According to PET-OMAD-S (machine-learned potential), the molybdenum tungsten nitride MoWN2 (P3m1) (+1% biaxial strain in (10-10), no Poisson relaxation) has an energy relative to the unstrained cell of 5.177 meV/atom and a mean in-plane stress, positive in tension of 8.233 GPa.
According to PET-OMat-S (machine-learned potential), CoNiAl (P3m1) has an elastic constant C44 of 71.10 GPa, a Poisson's ratio (Hill average) of 0.295, a longitudinal speed of sound in a polycrystal of 6.010 km/s, a transverse speed of sound in a polycrystal of 3.238 km/s and an elastic Debye temperature of 472.8 K.
According to PBE, the Co-Ni-Pt compound Co2NiPt3 (P-3m1) has a computed band gap of 0.0 eV.
According to PBEsol, the gallium aluminum nitride GaAlN2 (P3m1) ((11-20) plane strained biaxially by +2%) has a static permittivity of 10.
At the vdW-DF level, α-stannous oxide (optimized starting from the Cmca phase) shows an energy relative to the Cmc21 structure of -99.68 meV/atom.
At the PBEsol level, GdFe4Al8 (I4/mmm) (-0.8% biaxial strain in the (001) plane) shows a strain normal to the (001) plane of 0.319 %.
According to r2SCAN, rock-salt scandium arsenide has a volume of 21 Å³ per atom. In the lab, it shows a volume of 20.39 Å³/atom (diffraction).
At the r2SCAN+D3(BJ) level, zirconium trisulfide (ZrS3) (P21/m) ((001) plane strained biaxially by -2%) shows a longest distance from S to its first shell of neighbours of 2.682 Å and a strain normal to the (001) plane of 1.155 %.